Simulation summary

| crystal | symmetry | system | method | remark | result | measured |
|---|---|---|---|---|---|---|
| CaCr2Se4 | P2/m, monoclinic | Ti substituting for Cr (TiCr) (site 2 of 2), 1/8 substitution | PBEsol+DMFT | - | largest persistent d-electron local moment in the paramagnet 3.260 Bohr magnetons; largest instantaneous d-shell moment m_inst 3.460 Bohr magnetons | - |
| MoWIr2Rh6Ni6 | I-42m, tetragonal | - | MS-PBEl | - | total magnetic moment per atom 0.32 μB/atom | - |
| CuMn2Se4 | I41/amd, tetragonal | Pt substituting for Mn (PtMn), 1/8 substitution | DFT (PBEsol) | - | mean density of states in a window of roughly ±0.4 eV centred on EF 0.597 states/eV per atom; spin polarization around the Fermi energy -36.47 %; total spin magnetic moment of the cell 17.33 Bohr magnetons; maximum atom-resolved spin moment 2.564 Bohr magnetons | - |
| HfNbMnCo | F-43m, cubic | - | TM | - | mean density of states in a window of roughly ±0.4 eV centred on EF 0.570 states/eV per atom; spin polarization around the Fermi energy 49.27 %; maximum atom-resolved spin moment 1.112 Bohr magnetons | - |
| Sc8Fe2In3Ga3 | I4/mmm, tetragonal | - | DFT (r2SCAN) | doubtful: the cells may be in different spin or electronic states, so their differences needn't come from the stated change | mixing energy relative to Sc4FeGa3 and Sc4FeIn3 in the P4/mmm structure 48.37 meV per atom | - |
| NbPdSi | Pnma, orthorhombic | vanadium substituting for Nb, V doping level: 12.5% | hybrid DFT (HSE06) | - | mean density of states in a window of roughly ±0.4 eV centred on EF 0.416 states/eV per atom | - |
| Ag3PO4 | R3c, rhombohedral | neutral Ag vacancy (VAg), 32-atom supercell, elemental reference states | hybrid DFT (HSE06) | doubtful: it includes the strain energy of another functional's geometry | E_f 1.29 eV | - |
| NbCo4Ag | F-43m, cubic | - | DFT (r2SCAN) | - | mean density of states in a window of roughly ±0.4 eV centred on EF 0.973 states/eV per atom; spin polarization around the Fermi energy -49.24 %; maximum atom-resolved spin moment 1.773 Bohr magnetons | - |
| Ti2Pd3(100) slab | Cmcm, orthorhombic | film 14.1 angstroms in thickness | vdW-DF2 | doubtful: it includes the strain energy of another functional's geometry | surface energy per unit area 1.12 J m⁻² | - |
| PdNi | - | (11-20) slab, t ≈ 8 Å, outermost Pd atoms replaced with Pt | GAM | - | mean density of states in a window of roughly ±0.2 eV centred on EF 1.706 states/eV per atom; spin polarization around the Fermi energy -79.29 %; maximum atom-resolved spin moment 0.888 Bohr magnetons | - |
| Mg4ScRh5(110) slab | P4/mmm, tetragonal | film 6.6 angstroms in thickness | r2SCAN+SOC | - | vacuum work function 4.32 eV | - |
| Ca3AuIn3SiGe | P-6, hexagonal | - | DFT (PBEsol) | - | formation enthalpy -0.59 eV/atom | - |
| Mg3Cd2Zn3O8 | P3m1, trigonal | - | hybrid DFT (HSE06) | - | lattice constant a 3.324 angstrom; lattice constant c 21.59 angstrom | - |
| fluorite-type PtSn2 | Fm-3m | - | DFT (r2SCAN) | - | mean atomic volume 22.8 Å³/atom | volume = 22.25 Å³/atom (diffraction) |
| NbCl3I | C2/m | Se substituting for Cl (2-fold site), 1 in 18 | HSE06+D3(BJ) | doubtful: it includes the strain energy of another functional's geometry | substitution energy E_sub 1.68 eV | - |
| Co4PdNi(010) slab | Amm2, orthorhombic | film 5.1 angstroms in thickness | DFT (r2SCAN) | - | mean density of states in a window of roughly ±0.2 eV centred on EF 0.798 states/eV per atom; spin polarization around the Fermi energy -65.19 %; maximum atom-resolved spin moment 2.184 Bohr magnetons | - |